Calculated properties

At the r2SCAN level, BaCaZn2Sn2 (space group P-3m1, no. 164) (remark: doubtful: it relaxed to a cell whose proportions differ from the given one's by over 8%) shows a formation energy from the elements of -0.6 eV atom⁻¹.
At the PET-OMAD-S (machine-learned potential) level, Ta2MoSi (space group P42/mmc, no. 131) shows a C44 of 93.01 GPa, a ν_VRH of 0.278, a polycrystalline longitudinal sound velocity of 5.253 km s⁻¹, a polycrystalline transverse sound velocity of 2.913 km s⁻¹ and a θD^el of 386.7 K.
According to PBEsol, Pb5S3Te2 (space group C2/m) has an incompressibility of 51 GPa.
At the r2SCAN level, Y2AgCu3 (space group P4mm, no. 99) shows a basal-plane ρe-ph at room temperature of 17.68 μΩ cm, a ρc (phonon-limited, 300 K) of 27.70 μΩ cm, an electron-phonon interaction constant lambda of 0.306 and a 300 K electron mean free path of 8.879 nm.
At the PET-OMat-S (machine-learned potential) level, MgO2 (space group Pa-3, no. 205) (-1% biaxial strain in the (001) plane) shows a V/N of 10 A^3/atom.
At the r2SCAN level, CsNaMg2P2 (space group P4mm) shows a formation energy from the elements of -0.7 eV atom⁻¹.
At the HSE06 level, Fr2ZnF5 (space group P4/mmm, no. 123) (remark: without LO-TO splitting) shows an ω_max(Γ) of 467 1/cm.
At the HSE06 level, Ba3Sc2Cu2O5S2 (space group I4/mmm) shows a calculated minimum direct band gap of 3.054 eV. As measured, it has a band gap of 3.27 eV (powder, diffuse reflectance).
At the LDA level, O3-NaScO2 shows a V/N of 11 A^3/atom. In experiments on it, the volume is 11.77 Å³/atom (diffraction).
At the PET-OMat-S (machine-learned potential) level, Ga5PAsSb3 (space group R3m) (+1.5% uniaxial strain along [11-20]) (remark: without LO-TO splitting) shows an ω_max(Γ) of 327 1/cm.
At the r2SCAN level, Mg4TeS3 (space group P-43m, no. 215) shows a directionally averaged lattice thermal conductivity κL at room temperature of 14.46 W m-1 K-1 and an isotopically pure lattice thermal conductivity κ_pure at room temperature, averaged over x, y and z of 15.25 W m-1 K-1.
According to optB88-vdW, TaHfMoRh (space group P4mm, no. 99) has a formation energy from the elements of -0.5 eV atom⁻¹.
At the r2SCAN+rVV10 level, CaLuLiS3 (space group C2/m, no. 12) shows an electron band mass of 0.39 m₀.
According to PET-MAD-S 1.6 (machine-learned potential), TiZr3N4 (space group Pmmm) has a V/N of 12 A^3/atom.
According to PBEsol, famatinite-type Cu3SbSe4 (remark: without LO-TO splitting) has an ω_max(Γ) of 208 1/cm.
At the PBEsol level, Ba2PdAuP2 (space group P-6m2, no. 187) (at 4 GPa) (remark: doubtful: the average over energy may be far from the value at the Fermi level itself, and can even change the other way) shows a mean density of states in a window of roughly ±0.2 eV centred on EF of 0.226 states/eV per atom.
At the AM05 level, Cd2GeO4 (space group I-42m, no. 121) shows a θD^el of 217.9 K.
According to PBEsol, Zn2SiO4-III (space group Pnma, no. 62) (-1% biaxial strain in the (010) plane) has a static dielectric constant of 7. Experiment gives unstrained Zn2SiO4 (willemite, R-3) a static permittivity of 6.6 (ceramic, microwave frequency).
According to LDA+SOC, CsAgI2 (space group P4/nmm) (remark: doubtful: it includes the strain energy of another functional's geometry) has a formation energy from the elements of -1.1 eV atom⁻¹.
At the r2SCAN level, Hf2S (space group P63/mmc) shows a C44 of 106.5 GPa, a ν_VRH of 0.253, a polycrystalline longitudinal sound velocity of 4.782 km s⁻¹, a polycrystalline transverse sound velocity of 2.749 km s⁻¹ and a θD^el of 339.2 K.
At the SevenNet-0 (machine-learned potential) level, TaVIr6Al4 (space group I4/mmm, no. 139) (-1.2% uniaxial strain along [001]) shows a wavenumber of the lowest-lying optical phonon at the Brillouin zone centre (negative if imaginary) of 39.82 1/cm.
According to r2SCAN, CrSnO4 (space group Cmmm, no. 65) has a net magnetic moment μ of 0.3 μB/atom.
At the evGW@r2SCAN level, MgB2GeN4 (space group I-42m) shows a calculated Eg of 4.8 eV.
At the HSEsol level, GeSi9C2 (space group Pmm2) (+1.6% uniaxial strain along [100]) shows a mean density of states in a window of roughly ±0.4 eV centred on EF of 0.031 states/eV per atom, an E_strain of 2.555 meV per atom and an axial stress under uniaxial loading (tensile positive) of 3.060 GPa.